{"compound": "I₂Br", "space_group": "C2, #5", "method": "HSE12s+SOC", "calculated minimum direct energy gap [eV]": 2.178}
{"compound": "Be3N2", "space_group": "P63/mmc", "method": "DD-RSH-CAM", "calculated minimum direct energy gap [eV]": 6.971, "expt.": "Be3N2 (Ia-3): band gap = 3.8 eV (film, ellipsometry)"}